In the lab, SeO2 (P42/mbc) shows a volume of 14.58 Å³/atom (139 K, diffraction). We ran PET-OMat (a learned potential that was trained on PBE), at its own relaxed structure and not DFT's on SeO2 (space group P42/mbc) and found that its average volume per atom is 16.5 Å3/atom.